r²SCAN+rVV10 predicts that the (100) surface of Cs3K(TeO3)2 in P-1 (remark: about 0.7 eV less on a face of like energy) has a semilocal electron affinity χ = E_vac − E_C of 1.10 eV and an E_vac − E_VBM (semilocal DFT) of 4.80 eV. r²SCAN+rVV10 gives Pd3Se2 in R32 a K_0 of 105 GPa. LDA gives Pd7Te2 in R-3 a volume of 15.9 Å³ per atom. r²SCAN predicts that Zr2Si2SbTe in P4/nmm has an area-weighted mean surface energy from the Wulff construction of 0.69 J/m², a surface area fraction of the dominant form on the equilibrium crystal shape of 55 %, an ECS flatness of 2.81, a degree of elongation of the equilibrium particle shape of 1, a Wadell sphericity of the Wulff polyhedron of 0.77 and a formation energy E_f of 5 nm NPs of -0.589 eV per atom. r²SCAN+rVV10 gives MgWN2 in P63/mmc an E_form of -1.15 eV per atom. HSE06 gives SrLa23V7O44(CO4) in Pm a density ρ of 5.80 g cm⁻³ and an energy relative to the most stable decomposition products of 80 meV/atom. HSE06 gives Ba2OTe in P4/nmm a magnetization M of 0.00 Bohr magnetons per atom. HSE06 predicts that RbSc(CO3)2 in R-3 has a calculated E_g (direct) of 5.44 eV and a calculated electronic band gap E_g with SOC included of 5.44 eV. r²SCAN predicts that Lu3HfN4 in R-3m has a shear modulus of 167 GPa and an E of 396 GPa. r²SCAN predicts that PbFCl-type DyOCl has a density ρ of 7.08 g cm⁻³ and an energy relative to the most stable decomposition products of 12 meV/atom. r²SCAN gives the (001) surface of NiFe2O4 in Imma (remark: may be polar) a surface energy of 1.27 J/m². r²SCAN gives NaAg3Ru4O12 in R-3m an E_form of -0.91 eV per atom. r²SCAN+rVV10 predicts that the (110) surface plane of LiMgCdAlTe4 in I-4 has a surface energy of 0.68 J/m². r²SCAN+rVV10 gives NaAlZr2N4 in Cmcm a density ρ of 4.67 g cm⁻³, an energy relative to the most stable decomposition products of 132 meV/atom and a cohesive energy (E_coh) of 6.03 eV per atom. r²SCAN predicts that NiAl2O in P-4m2 has an E_form of -1.46 eV per atom. PBEsol gives Sb as a dilute alloying solute in CsCl-type FeSi an enthalpy of dissolution per Sb atom of 2.73 eV, an enthalpy of solution of Sb at saturation of 2.78 eV, a relaxation volume of the Sb solute of 11.1 Å3 and a solution enthalpy difference (at saturation minus from the element) of 0.05 eV. r²SCAN predicts that Ba3Ru2O7 in I4/mmm has a volume of 14.4 Å³ per atom. r²SCAN predicts that Y2PdGa in Imma has a volume of 23.2 Å³ per atom. r²SCAN predicts that RbCu2PaS4 in Cmcm has a shear modulus of 18 GPa and an E of 45 GPa. r²SCAN gives Mn7Al17O32 in P-43m a magnetization M of 0.09 Bohr magnetons per atom. r²SCAN predicts that Ti4Ge2C3 in R-3m has a K_0 of 183 GPa. r²SCAN gives Hf3CoIrCuInSb2 in Pm a largest atom-resolved magnetic moment of 0.91 Bohr magnetons, a saturation magnetisation μ_0M_s of 0.00 T, a modulus of the electron spin polarization P(E_F) of 0.00 % and an energetic preference for ferromagnetism over the lowest-lying alternative ordering of -21 meV per magnetic atom. r²SCAN predicts that La2SiC in I-42d has a shear modulus of 35 GPa and an E of 88 GPa. r²SCAN predicts that Nb3Mo3Hg in P4/nmm has a shear modulus of 46 GPa and an E of 126 GPa. r²SCAN+rVV10 gives the (1-10) surface plane of La2AcWO6Cl3 in P21/m a surface energy of 1.11 J/m². HSE06 gives La2InSbN2 in R3m a calculated E_g (direct) of 1.65 eV, a calculated electronic band gap E_g with SOC included of 1.11 eV, a density ρ of 6.27 g cm⁻³ and an energy relative to the most stable decomposition products of 16 meV/atom. r²SCAN gives the (100) surface plane of Mn2Ni3Ga in C2/m a WF of 4.67 eV. r²SCAN predicts that Ba2LaIn4B4N4 in P3m1 has an E_form of -0.96 eV per atom. r²SCAN gives TlAsF6 in R-3 a magnetization M of 0.00 Bohr magnetons per atom. HSE06 predicts that Rb2CrSe3 in C2/m has a calculated E_g (direct) of 1.80 eV and a calculated electronic band gap E_g with SOC included of 1.79 eV. In experiments on SrZnO2 (Pnma), the volume is 13.90 Å³/atom (diffraction). r²SCAN predicts that SrZnO2 in Pnma has a volume of 13.8 Å³ per atom. HSE06, as a correction to r²SCAN gives the (10-10) surface plane of 6H-RbZnF3 a depth of the HSE06 conduction band minimum below the vacuum level of 1.29 eV and an IP (HSE06, most stable facet) of 8.03 eV.